- Hf3S2Se2Te2 (C2/m): r2SCAN+D3(BJ)-ATM average volume per atom 27.1 Å³/atom
- As2SnTe4 (R-3m, No. 166): LDA average volume per atom 27.6 Å³/atom
- BaBrSe (Immm, No. 71): r²SCAN average volume per atom 37.0 Å³/atom
- GePbSe2Sn2Te2 (Pm, No. 6), (001) plane strained biaxially by +1.6%: rVV10 average volume per atom 31.7 Å³/atom
- Ti10CdIn (C2/m): OFR2 average volume per atom 17.4 Å³/atom
- CoFeRhSi (F-43m, No. 216): HSE12s average volume per atom 12.4 Å³/atom
- AlIn2N3 (P3m1, No. 156), 10 GPa: vdW-DF-cx average volume per atom 13.2 Å³/atom
- ordered Ba0.2Sr0.6Ca0.2O (Cm, No. 8): GGA-PBEsol average volume per atom 17.0 Å³/atom
- Ag3Al2GaLi3Sc3 (Imm2, No. 44), (001) plane strained biaxially by +1%: GGA-PBEsol average volume per atom 16.5 Å³/atom
- Al5Hf (Cmmm, No. 65): PET-OMat-S (machine-learned potential) average volume per atom 17.0 Å³/atom
- Ca2MgO3 (Immm, No. 71), 4.5 GPa: PET-MAD-S 1.6 (machine-learned potential) average volume per atom 11.9 Å³/atom
- Al2GaSb3 (Cmc2_1, No. 36): PET-MAD-S 1.6 (machine-learned potential) average volume per atom 29.3 Å³/atom
- Bi4Se4IBr2Cl (Cm): rVV10 average volume per atom 33.1 Å³/atom
- AlO3Y (Pnma, No. 62), (001) plane strained biaxially by -1.6%: mBEEF average volume per atom 10.0 Å³/atom; vs lab value: unstrained AlO3Y (P63/mmc): volume = 12.34 Å³/atom (diffraction)
- RuW3 (Pm-3n, No. 223): LDA average volume per atom 15.0 Å³/atom
- ordered Nb3Mo1.5W0.5 (Amm2, No. 38): r²SCAN average volume per atom 17.0 Å³/atom
- ordered Ga0.6Al0.4Sb (C2, No. 5): GGA-PBEsol average volume per atom 28.8 Å³/atom
- Cs4H4SSe2Te (Cm, No. 8): GGA-PBEsol average volume per atom 33.0 Å³/atom
- AsRhTi (F-43m, No. 216), +2% strain applied along the [111] axis: GGA-PBEsol average volume per atom 16.6 Å³/atom; vs lab value: unstrained AsRhTi (Pnma): volume = 14.88 Å³/atom (diffraction)
- Cu2InGaSe2Te2 (C2), -1.5% biaxial strain in the (001) plane: PET-OMAD-S (machine-learned potential) average volume per atom 25.0 Å³/atom
- F6Li2Ti (P-31m, No. 162): vdW-DF2 average volume per atom 10.6 Å³/atom; vs lab value: F6Li2Ti (P42/mnm): volume = 10.64 Å³/atom (diffraction)
- CH5NO2 (Pc, No. 7): HSE06+D3(BJ) average volume per atom 9.0 Å³/atom
- ordered Ga0.5Al0.5N (R-3m, No. 166): r²SCAN average volume per atom 8.8 Å³/atom
- GeZn (Cm, No. 8): PET-MAD-S 1.6 (machine-learned potential) average volume per atom 19.4 Å³/atom